DFT results

HISS gives zircon scandium vanadate (at 8 GPa) (remark: without LO-TO splitting) a maximum zone-center phonon frequency (no LO-TO splitting) of 1035 cm⁻¹. Measurements on ScVO4 (I41/amd) at ambient pressure find a highest zone-centre phonon of 914.2 cm⁻¹ (powder, Raman).
hybrid DFT (HSE06) gives LaPdGe2Si in I4mm (-2% biaxial strain in the (100) plane) (remark: without LO-TO splitting) a maximum zone-center phonon frequency (no LO-TO splitting) of 357 cm⁻¹.
DFT (r2SCAN) predicts that SrKI3 in Cmcm, orthorhombic (at 8 GPa) (remark: without LO-TO splitting) has a maximum zone-center phonon frequency (no LO-TO splitting) of 188 cm⁻¹.
DFT (r2SCAN) predicts that beta-gallium oxide (+2.4% biaxial strain in the (100) plane, other dimensions held) (remark: without LO-TO splitting) has a maximum zone-center phonon frequency (no LO-TO splitting) of 715 cm⁻¹. Experimentally, unstrained Ga2O3 (β, C2/m) has a highest zone-centre phonon of 772 cm⁻¹ (298 K, Ag(10), highest Raman-active mode).
DFT (r2SCAN) predicts that Ba4Hg2BiAsSb2 in Pm (remark: without LO-TO splitting) has a maximum zone-center phonon frequency (no LO-TO splitting) of 157 cm⁻¹.
DFT (r2SCAN) gives CuZr2As4 in P-4m2, tetragonal (+1.5% biaxial strain in the (001) plane, other dimensions held) (remark: without LO-TO splitting) a maximum zone-center phonon frequency (no LO-TO splitting) of 215 cm⁻¹.
PET-OMAD-S+D3(BJ) (machine-learned potential) predicts that cubic mercury telluride in F-43m, cubic (remark: without LO-TO splitting) has a maximum zone-center phonon frequency (no LO-TO splitting) of 120 cm⁻¹. Measurements on HgTe (zinc blende, F-43m) find a highest zone-centre phonon of 116 cm⁻¹ (film, 1.5 K, resonant Raman scattering).
DFT (PBEsol) predicts that NiCoGe2Si2 in R-3m, rhombohedral (remark: without LO-TO splitting) has a maximum zone-center phonon frequency (no LO-TO splitting) of 327 cm⁻¹.
MACE-MPA-0 (machine-learned potential) predicts that BiInRb2 in Cmcm, orthorhombic (remark: without LO-TO splitting) has a maximum zone-center phonon frequency (no LO-TO splitting) of 73 cm⁻¹.
DFT (PBEsol) gives Ga2PAs in Pmn2_1, orthorhombic (remark: without LO-TO splitting) a maximum zone-center phonon frequency (no LO-TO splitting) of 365 cm⁻¹.
DFT (r2SCAN) gives carbon dioxide (CO2) in C2, monoclinic (-1% biaxial strain in the (001) plane) (remark: without LO-TO splitting) a maximum zone-center phonon frequency (no LO-TO splitting) of 1330 cm⁻¹. Experiment gives CO2 (alpha-CO2 (cubic), Pa-3) a highest zone-centre phonon of 2344 cm⁻¹ (film, 65 K, infrared transmission spectroscopy).
PET-OMat-S (machine-learned potential) gives Ta2ZrC in Cmmm, orthorhombic (+1% biaxial strain in the (001) plane) (remark: without LO-TO splitting) a maximum zone-center phonon frequency (no LO-TO splitting) of 688 cm⁻¹.
r2SCAN+D3(BJ) predicts that RbNa2SbO4 in I-42m (+1% biaxial strain in the (001) plane) (remark: without LO-TO splitting) has a maximum zone-center phonon frequency (no LO-TO splitting) of 718 cm⁻¹.
DFT (r2SCAN) gives Zn2MgSe2Te in Cmc2_1, orthorhombic (remark: without LO-TO splitting) a maximum zone-center phonon frequency (no LO-TO splitting) of 293 cm⁻¹.
DFT (PBEsol) gives Al2ZrO5 in Cmcm (+1% biaxial strain in the (001) plane, other dimensions held) (remark: without LO-TO splitting) a maximum zone-center phonon frequency (no LO-TO splitting) of 819 cm⁻¹.
DFT (PBEsol) gives θ-TaN in P-6m2 (-0.75% biaxial strain in the (10-10) plane) (remark: without LO-TO splitting) a maximum zone-center phonon frequency (no LO-TO splitting) of 572 cm⁻¹.